Computed values

| Formula | Space group | Case | Theory | Remark | Result | experimental value |
|---|---|---|---|---|---|---|
| intermetallic CoGa3 | P42/mnm | iridium dissolved at low concentration | DFT-r2SCAN | it replaces Co; with a chemical potential of -0.75 eV for the replaced atom | solution energy referenced to the solute's elemental chemical potential -1.46 eV | - |
| indium(II) selenide (InSe) | I4/mmm | (001) surface, terminated by In over Se | DFT-r2SCAN | - | vacuum work function 4.23 eV | InSe (R3m): work function 4.5 eV ((001) face, XPS secondary-electron cutoff) |
| 21R-carborundum | - | lithium at an interstitial site (Li(i)), growth conditions most conducive to defect formation | r2SCAN with HSE06 band edges | - | midgap formation energy 1.25 eV | - |
| orthorhombic silver aluminium oxide | - | beryllium on the aluminum site (BeAl) | DFT-HSE06 | further charges may be stable | trap level Et − Ev (0/1-) 0.77 eV; trap depth Ec − Et (0/1-) 1.62 eV | - |
| intermetallic Na2In | C2221 | (001) surface, terminated by half a layer of Na over Na, Na and In | DFT-r2SCAN | - | average surface energy of the two slab faces 0.39 J/m2; mean direction-averaged surface stress (tensile positive) 0.4 N/m | - |
| calcium cobalt nitride (CaCoN) | P42/mmc | (100) surface, terminated by Ca2N over Co2N, from the bulk band edges | DFT-HSE06 | - | electron affinity (EA) 2.75 eV | - |
| samarium manganese phosphide (Sm2Mn12P7) | P-6 | (21-30) surface, terminated by Mn over MnP, Mn, P, Mn, MnP, Mn, Mn and SmMnP and, on the other side, terminated by Mn over SmP | DFT-r2SCAN | - | average surface energy of the two slab faces 1.51 J/m2; mean direction-averaged surface stress (tensile positive) 0.1 N/m | - |
| cadmium diphosphate (Cd2P2O7) | P-1 | (001) surface, terminated by 2 O over CdO | DFT-r2SCAN | - | specific surface energy 0.45 J/m2 | - |
| diamond cubic Si | Fd-3m | interstitial Ni | DFT-HSE06 | at or just beyond a band edge in HSE06 | trap level Et − Ev (1+/0) -0.02 eV; trap depth Ec − Et (1+/0) 1.16 eV | - |
| beta-ZnP2 | P21/c | Ge on P's site, site 4e at 0.08 0.74 0.89 | DD-RSH-CAM | - | PL band width W(300 K) for hole capture by the -1 state 0.24 eV | - |
| zinc aluminum oxide (ZnAl10O16) | R3m | oxygen vacancy (VO), 9b site (0.19, 0.81, 0.02), under growth conditions most favorable to the defect | r2SCAN with HSE06 band edges | further charges may be stable | midgap formation energy 2.17 eV | - |
| BaPt(PO4)2 | C2/m | (110) surface, terminated by O over P, O and 2 O, from the bulk band edges | DFT-HSE06 | - | E_vac − E_VBM 9.97 eV | - |
| Hf2TeS6 | C2/m | - | r2SCAN+rVV10 | - | layer exfoliation energy 16.0 meV/Å²; E_exf per atom 63 meV atom⁻¹; exfoliation energy for a more favorable stacking order 17.3 meV/Å² | - |
| Ag2Zr(SeO3)2F2 | Cmce | oxygen interstitial (O(i)), reservoirs: phases into which the host would decompose | r2SCAN with HSE06 band edges | further charges may be stable | E_form at the VBM (q = 0) 1.60 eV; E_form at the VBM (q = -1) 4.42 eV; E_form at the VBM (q = -2) 6.16 eV | - |
| rhombohedral lanthanum aluminium oxide | - | oxygen–lanthanum divacancy (VO–VLa) | DFT-HSE06 | - | E_bind for V(La)× + V(O)•• ⇌ (V(La)-V(O))•• (energy cost of separating the pair) 0.40 eV; E_bind for V(La)′ + V(O)•• ⇌ (V(La)-V(O))• (energy cost of separating the pair) 0.78 eV; E_bind for V(La)′′ + V(O)•• ⇌ (V(La)-V(O))× (energy cost of separating the pair) 1.00 eV; E_bind for V(La)′′′ + V(O)•• ⇌ (V(La)-V(O))′ (energy cost of separating the pair) 1.27 eV; E_bind for V(La)′′′ + V(O)• ⇌ (V(La)-V(O))′′ (energy cost of separating the pair) 0.55 eV; E_bind for V(La)′′′ + V(O)× ⇌ (V(La)-V(O))′′′ (energy cost of separating the pair) -0.08 eV | - |
| MnTi2S6 | C2/m | - | DFT-HSE06 | - | calculated band gap energy Eg of the free-standing monolayer 0.70 eV | - |